DFT results

Compound, Symmetry, Theory, Result, lab value
Nb₂MoO₈, "P1, #1", r²SCAN+rVV10, "electrons' distance to the next band at their edge 0.41 eV; holes' least distance to the next band, among the states near their edge 0.01 eV; hole mass in the lightest direction 1.10 mₑ; hole mass in the heaviest direction 28.23 mₑ; distance from the holes' edge to the other spin's 0.00 eV; holes' distance to the next band at their edge 0.05 eV", -
Mg₂CdSe₃, "Cc, #9", r²SCAN+rVV10, "electrons' distance to the next band at their edge 1.48 eV; holes' least distance to the next band, among the states near their edge 0.00 eV; hole mass in the lightest direction 0.77 mₑ; hole mass in the heaviest direction 1.79 mₑ; distance from the holes' edge to the other spin's 0.00 eV; holes' distance to the next band at their edge 0.01 eV", -
Tl3VSe4, I-43m, r2SCAN, "electrons' distance to the next band at their edge 0.28 eV; holes' least distance to the next band, among the states near their edge 0.00 eV; hole mass in the lightest direction 1.58 mₑ; hole mass in the heaviest direction 1.58 mₑ; distance from the holes' edge to the other spin's 0.00 eV; holes' distance to the next band at their edge 0.00 eV", -
tialite (aluminum titanate), -, r²SCAN+rVV10, "electrons' distance to the next band at their edge 0.21 eV; holes' least distance to the next band, among the states near their edge 0.27 eV; hole mass in the lightest direction 0.71 mₑ; hole mass in the heaviest direction 2.97 mₑ; distance from the holes' edge to the other spin's 0.00 eV; holes' distance to the next band at their edge 0.34 eV", -
InGa₂N₃, "Cmc2₁, #36", r2SCAN, "electrons' distance to the next band at their edge 2.68 eV; holes' least distance to the next band, among the states near their edge 0.00 eV; hole mass in the lightest direction 1.40 mₑ; hole mass in the heaviest direction 1.81 mₑ; distance from the holes' edge to the other spin's 0.00 eV; holes' distance to the next band at their edge 0.00 eV", -
Cu₂BeSnTe₄, "I4̄, #82", r²SCAN+rVV10, "electrons' distance to the next band at their edge 2.08 eV; holes' least distance to the next band, among the states near their edge 0.00 eV; hole mass in the lightest direction 0.41 mₑ; hole mass in the heaviest direction 0.43 mₑ; distance from the holes' edge to the other spin's 0.00 eV; holes' distance to the next band at their edge 0.00 eV", -
brownmillerite-type dicalcium aluminate, -, r²SCAN+rVV10, "electrons' distance to the next band at their edge 1.83 eV; holes' least distance to the next band, among the states near their edge 0.40 eV; hole mass in the lightest direction 0.67 mₑ; distance from the holes' edge to the other spin's 0.00 eV; holes' distance to the next band at their edge 0.53 eV", -
Tl2PbBe2F8, R-3m, r²SCAN+rVV10, "electrons' distance to the next band at their edge 1.06 eV; holes' least distance to the next band, among the states near their edge 0.17 eV; hole mass in the lightest direction 4.12 mₑ; hole mass in the heaviest direction 5.38 mₑ; distance from the holes' edge to the other spin's 0.00 eV; holes' distance to the next band at their edge 0.47 eV", -
double perovskite La₂MgSnO₆, -, r2SCAN, "electrons' distance to the next band at their edge 0.60 eV; holes' least distance to the next band, among the states near their edge 0.08 eV; hole mass in the lightest direction 1.52 mₑ; hole mass in the heaviest direction 2.69 mₑ; distance from the holes' edge to the other spin's 0.00 eV; holes' distance to the next band at their edge 0.23 eV", -
Bi₃WO₇, "C2, #5", r²SCAN+rVV10, "electrons' distance to the next band at their edge 0.19 eV; holes' least distance to the next band, among the states near their edge 0.09 eV; hole mass in the lightest direction 0.85 mₑ; hole mass in the heaviest direction 6.87 mₑ; distance from the holes' edge to the other spin's 0.00 eV; holes' distance to the next band at their edge 0.14 eV", -
magnesium zirconate (MgZrO₃), "R3̄, #148", r²SCAN+rVV10, "electrons' distance to the next band at their edge 0.50 eV; holes' least distance to the next band, among the states near their edge 0.01 eV; hole mass in the lightest direction 3.29 mₑ; hole mass in the heaviest direction 3.92 mₑ; distance from the holes' edge to the other spin's 0.00 eV; holes' distance to the next band at their edge 0.28 eV", -
WZ indium phosphide, -, r²SCAN+rVV10, "electrons' distance to the next band at their edge 0.41 eV; holes' least distance to the next band, among the states near their edge 0.00 eV; hole mass in the lightest direction 0.62 mₑ; hole mass in the heaviest direction 0.98 mₑ; distance from the holes' edge to the other spin's 0.00 eV; holes' distance to the next band at their edge 0.00 eV", "InP (P63mc): hole mass 0.81 m_e (nanostructure, along c, magneto-photoluminescence up to 29 T)"
KLiSi₂O₅, "P2₁, #4", r²SCAN+rVV10, "electrons' distance to the next band at their edge 2.66 eV; holes' least distance to the next band, among the states near their edge 0.00 eV; hole mass in the lightest direction 10.89 mₑ; distance from the holes' edge to the other spin's 0.00 eV; holes' distance to the next band at their edge 0.09 eV", -
double perovskite Ba2YSbO6, Fm-3m, r2SCAN, "electrons' distance to the next band at their edge 0.51 eV; holes' least distance to the next band, among the states near their edge 0.00 eV; hole mass in the lightest direction 2.19 mₑ; hole mass in the heaviest direction 2.19 mₑ; distance from the holes' edge to the other spin's 0.00 eV; holes' distance to the next band at their edge 0.00 eV", -
Rb₂HgCl₂F₂, "I4/mmm, #139", r2SCAN, "electrons' distance to the next band at their edge 3.99 eV; holes' least distance to the next band, among the states near their edge 0.27 eV; hole mass in the lightest direction 1.96 mₑ; distance from the holes' edge to the other spin's 0.00 eV; holes' distance to the next band at their edge 0.27 eV", -
Cu2CdSiSe4, Pmn21, r²SCAN+rVV10, "electrons' distance to the next band at their edge 0.80 eV; holes' least distance to the next band, among the states near their edge 0.05 eV; hole mass in the lightest direction 0.38 mₑ; hole mass in the heaviest direction 1.85 mₑ; distance from the holes' edge to the other spin's 0.00 eV; holes' distance to the next band at their edge 0.13 eV", -
MgCdZn₂S₄, "I4̄, #82", r²SCAN+rVV10, "electrons' distance to the next band at their edge 1.16 eV; holes' least distance to the next band, among the states near their edge 0.00 eV; hole mass in the lightest direction 0.95 mₑ; hole mass in the heaviest direction 0.99 mₑ; distance from the holes' edge to the other spin's 0.00 eV; holes' distance to the next band at their edge 0.00 eV", -
SrSiO3, P-1, r²SCAN+rVV10, "electrons' distance to the next band at their edge 1.40 eV; holes' least distance to the next band, among the states near their edge 0.11 eV; hole mass in the lightest direction 1.21 mₑ; distance from the holes' edge to the other spin's 0.00 eV; holes' distance to the next band at their edge 0.32 eV", -
Lu3AlO6, R-3, r²SCAN+rVV10, "electrons' distance to the next band at their edge 0.59 eV; holes' least distance to the next band, among the states near their edge 0.03 eV; hole mass in the lightest direction 2.39 mₑ; hole mass in the heaviest direction 3.26 mₑ; distance from the holes' edge to the other spin's 0.00 eV; holes' distance to the next band at their edge 0.30 eV", -
Na2SnTeO6, P21/c, r2SCAN, "electrons' distance to the next band at their edge 2.75 eV; holes' least distance to the next band, among the states near their edge 0.00 eV; hole mass in the lightest direction 3.47 mₑ; hole mass in the heaviest direction 6.18 mₑ; distance from the holes' edge to the other spin's 0.00 eV; holes' distance to the next band at their edge 0.01 eV", -
SrMg2N2, P-3m1, r2SCAN, "electrons' distance to the next band at their edge 2.22 eV; holes' least distance to the next band, among the states near their edge 0.00 eV; hole mass in the lightest direction 1.25 mₑ; hole mass in the heaviest direction 1.35 mₑ; distance from the holes' edge to the other spin's 0.00 eV; holes' distance to the next band at their edge 0.01 eV", -
RbHg(NO₃)Cl₂, "P6₃/mmc, #194", r²SCAN+rVV10, "electrons' distance to the next band at their edge 0.14 eV; holes' least distance to the next band, among the states near their edge 0.00 eV; hole mass in the lightest direction 48.34 mₑ; distance from the holes' edge to the other spin's 0.00 eV; holes' distance to the next band at their edge 0.03 eV", -
Cu₂AlBSe₄, "I4̄, #82", r2SCAN, "electrons' distance to the next band at their edge 0.11 eV; holes' least distance to the next band, among the states near their edge 0.09 eV; hole mass in the lightest direction 0.69 mₑ; hole mass in the heaviest direction 1.02 mₑ; distance from the holes' edge to the other spin's 0.00 eV; holes' distance to the next band at their edge 0.16 eV", -
CdGaAsS, "R3m, #160", r²SCAN+rVV10, "electrons' distance to the next band at their edge 1.10 eV; holes' least distance to the next band, among the states near their edge 0.00 eV; hole mass in the lightest direction 0.31 mₑ; hole mass in the heaviest direction 1.75 mₑ; distance from the holes' edge to the other spin's 0.00 eV; holes' distance to the next band at their edge 0.00 eV", -
Tl₃TaSe₂S₂, "Fmm2, #42", r²SCAN+rVV10, "electrons' distance to the next band at their edge 0.18 eV; holes' least distance to the next band, among the states near their edge 0.38 eV; hole mass in the lightest direction 0.36 mₑ; hole mass in the heaviest direction 1.96 mₑ; distance from the holes' edge to the other spin's 0.00 eV; holes' distance to the next band at their edge 0.43 eV", -
chalcopyrite CuBSe₂, -, r2SCAN, "electrons' distance to the next band at their edge 0.57 eV; holes' least distance to the next band, among the states near their edge 0.23 eV; hole mass in the lightest direction 0.44 mₑ; hole mass in the heaviest direction 0.67 mₑ; distance from the holes' edge to the other spin's 0.00 eV; holes' distance to the next band at their edge 0.28 eV", -
CaAs₂O₆, "P3̄1m, #162", r²SCAN+rVV10, "electrons' distance to the next band at their edge 1.70 eV; holes' least distance to the next band, among the states near their edge 0.02 eV; hole mass in the lightest direction 3.51 mₑ; hole mass in the heaviest direction 8.13 mₑ; distance from the holes' edge to the other spin's 0.00 eV; holes' distance to the next band at their edge 0.22 eV", -
Sm4O4Se3, Amm2, r²SCAN+rVV10, "electrons' distance to the next band at their edge 1.73 eV; holes' least distance to the next band, among the states near their edge 0.06 eV; hole mass in the lightest direction 0.23 mₑ; hole mass in the heaviest direction 4.53 mₑ; distance from the holes' edge to the other spin's 0.00 eV; holes' distance to the next band at their edge 0.16 eV", -
Zn₃Ta₂O₈, "C2/c, #15", r²SCAN+rVV10, "electrons' distance to the next band at their edge 0.13 eV; holes' least distance to the next band, among the states near their edge 0.00 eV; hole mass in the lightest direction 3.02 mₑ; hole mass in the heaviest direction 16.65 mₑ; distance from the holes' edge to the other spin's 0.00 eV; holes' distance to the next band at their edge 0.12 eV", -
tristrontium tungstate (Sr₃WO₆), "R3̄, #148", r²SCAN+rVV10, "electrons' distance to the next band at their edge 0.26 eV; holes' least distance to the next band, among the states near their edge 0.00 eV; hole mass in the lightest direction 5.16 mₑ; hole mass in the heaviest direction 7.07 mₑ; distance from the holes' edge to the other spin's 0.00 eV; holes' distance to the next band at their edge 0.09 eV", -
MgZn4S5, P3m1, r2SCAN, "electrons' distance to the next band at their edge 0.53 eV; holes' least distance to the next band, among the states near their edge 0.00 eV; hole mass in the lightest direction 0.94 mₑ; distance from the holes' edge to the other spin's 0.00 eV; holes' distance to the next band at their edge 0.00 eV", -
chalcopyrite silver aluminum telluride, -, r²SCAN+rVV10, "electrons' distance to the next band at their edge 0.49 eV; holes' least distance to the next band, among the states near their edge 0.12 eV; hole mass in the lightest direction 0.41 mₑ; hole mass in the heaviest direction 0.70 mₑ; distance from the holes' edge to the other spin's 0.00 eV; holes' distance to the next band at their edge 0.19 eV", -